{"compound": "ordered In0.5Ga0.5S0.75Se0.25", "space_group": "R3m", "method": "HLE16", "mean electron mass [electron masses]": 0.27}
{"compound": "ordered MoSn1.5Ge0.5", "space_group": "Fmm2", "system": "on the lattice of Mo2Sn3Pb", "method": "PET-OMat-S (machine-learned potential)", "remark": "without LO-TO splitting", "top optical phonon [cm⁻¹]": 212}
{"compound": "Ga3Al2P2As3", "space_group": "R3m", "method": "MACE-MPA-0 (machine-learned potential)", "energy of formation [eV per atom]": -0.44}
{"compound": "Ag2C", "space_group": "Fm-3m", "method": "DFT-r2SCAN", "volume [Å³ per atom]": 14.7}
{"compound": "Pb2CdSe2Te", "space_group": "P-3m1", "method": "rSCAN", "hole mass (harmonic mean over directions) [m_e]": 0.552}
{"compound": "Mg4CuGa", "space_group": "I422", "method": "HSE03", "computed band gap [eV]": 0.00}
{"compound": "MnIn", "space_group": "P6/mmm", "system": "-1% uniaxial strain along [11-20]", "method": "DFT-r2SCAN", "lowest optical phonon at the zone centre (negative if imaginary) [cm⁻¹]": 52.57}
{"compound": "InNbS4", "space_group": "P2/c", "method": "DFT-HSE06", "volume [Å³ per atom]": 21.5}
{"compound": "NaLa2C3O9F", "space_group": "P-6m2", "method": "DFT-PBEsol", "shear modulus (Hill average) [GPa]": 37.53, "Young's modulus (Hill average) [GPa]": 99.70, "elastic constant C11 [GPa]": 175.8, "elastic constant C12 [GPa]": 83.91, "elastic constant C13 [GPa]": 50.57}
{"compound": "NaGaSnS4", "space_group": "I-4", "method": "DFT-PBEsol", "mean electron mass [electron masses]": 0.36}
{"compound": "Al3B2As5", "space_group": "R3m", "system": "+2.4% biaxial strain in the (10-10) plane, other dimensions held", "method": "r2SCANh", "computed smallest direct gap [eV]": 1.172, "energy relative to the unstrained cell [meV/atom]": 15.42, "mean in-plane stress, positive in tension [GPa]": 5.117}
{"compound": "Y2MnNi3Ge4", "space_group": "C222", "method": "DFT-PBEsol", "density [g/cm³]": 7.427, "mean distance to the nearest neighbour [Å]": 2.472, "lattice constant a [Å]": 5.621, "lattice constant b [Å]": 9.896, "lattice constant c [Å]": 5.622, "mean distance from Mn to its 4 nearest neighbours [Å]": 2.317}
{"compound": "Mg6SSe5", "space_group": "C2/m", "method": "r2SCAN+D4", "hole mass (harmonic mean over directions) [m_e]": 0.425}
{"compound": "Sc5Al2N7", "space_group": "R-3m", "system": "+0.5% biaxial strain in the (0001) plane", "method": "DFT-r2SCAN", "lowest optical phonon at the zone centre (negative if imaginary) [cm⁻¹]": 92.93, "mean lattice thermal conductivity at 300 K [W/(m K)]": 16.73, "lattice thermal conductivity across the c axis at 300 K [W/(m K)]": 16.84, "lattice thermal conductivity along the c axis at 300 K [W/(m K)]": 16.51, "mean lattice thermal conductivity at 300 K with a single isotope of each element [W/(m K)]": 16.73}
{"compound": "BaSrHf3O8", "space_group": "Cm", "method": "DFT-r2SCAN", "mean electron mass [electron masses]": 0.76}
{"compound": "YLu3Zr2P6", "space_group": "Amm2", "system": "+1.5% biaxial strain in the (010) plane", "method": "DFT-PBEsol", "density of states within about 0.4 eV of the Fermi level [states/eV per atom]": 0.270, "energy relative to the unstrained cell [meV/atom]": 7.904, "mean in-plane stress, positive in tension [GPa]": 4.132}
{"compound": "Sr3Ca2Bi2O2", "space_group": "P-4m2", "method": "r2SCAN+D3(BJ)", "remark": "doubtful: it includes the strain energy of another functional's geometry", "energy of formation [eV per atom]": -1.99}
{"compound": "MgYAlGe2", "space_group": "P3m1", "method": "DFT (LDA)", "computed band gap [eV]": 0.00}
{"compound": "CsMgBeCl5", "space_group": "P1", "method": "optPBE-vdW", "remark": "doubtful: it relaxed to a cell whose proportions differ from the given one's by over 8%", "highest zone-centre vibration of the computed cell [cm⁻¹]": 613.0}
{"compound": "ordered Cd0.5Hg0.5O", "space_group": "P63/mmc", "method": "r2SCANh", "computed band gap [eV]": 1.74}
{"compound": "rock-salt zirconium(III) nitride", "space_group": "Fm-3m", "system": "+1.2% uniaxial strain along [001]", "experimental value": "unstrained ZrN (Fm-3m): volume = 11.99 Å³/atom (diffraction)", "method": "revTPSS", "volume [Å³ per atom]": 12.1}
{"compound": "Rh7Ga", "space_group": "Fm-3m", "system": "+2.4% uniaxial strain along [001]", "method": "PET-MAD-S 1.6 (machine-learned potential)", "lowest optical phonon at the zone centre (negative if imaginary) [cm⁻¹]": 78.89}
{"compound": "ordered Ge0.25Si0.75", "space_group": "P-6m2", "system": "-3% biaxial strain in the (0001) plane, other dimensions held", "method": "r2SCAN-L", "energy relative to the unstrained cell [meV/atom]": 29.00, "mean in-plane stress, positive in tension [GPa]": -7.925}
{"compound": "MgCd4SeTe4", "space_group": "R3m", "method": "DFT-HSE06", "computed smallest direct gap [eV]": 1.356}
{"compound": "LaScAl2", "space_group": "Fm-3m", "method": "PET-OMAD-S (machine-learned potential)", "longitudinal speed of sound in a polycrystal [km/s]": 4.646, "transverse speed of sound in a polycrystal [km/s]": 2.366, "elastic Debye temperature [K]": 280.0}
{"compound": "KIBr2", "space_group": "P63/mmc", "method": "rev-vdW-DF2", "remark": "without LO-TO splitting", "top optical phonon [cm⁻¹]": 200}
{"compound": "ordered Mg0.25Zn0.75S0.5Se0.5", "space_group": "R-3m", "system": "on the lattice of MgCd3S2Se2", "method": "DFT-PBEsol", "lowest optical phonon at the zone centre (negative if imaginary) [cm⁻¹]": -95.32}
{"compound": "Os2B3", "space_group": "P63/mmc", "method": "SCAN+rVV10", "density of states within about 0.2 eV of the Fermi level [states/eV per atom]": 0.146}
{"compound": "CdIn2SiP4", "space_group": "I-42m", "method": "DFT-r2SCAN", "volume [Å³ per atom]": 23.5}
{"compound": "ordered LiIn0.5Ga0.5Se2", "space_group": "I-4", "system": "+1% uniaxial strain along [001]", "method": "DFT-r2SCAN", "computed smallest direct gap [eV]": 2.385}
{"compound": "CaCo2GeP", "space_group": "I4mm", "method": "MACE-MPA-0 (machine-learned potential)", "bulk modulus [GPa]": 104}
{"compound": "MgHg2O3", "space_group": "P-3m1", "method": "WC", "density of states within about 0.2 eV of the Fermi level [states/eV per atom]": 0.230}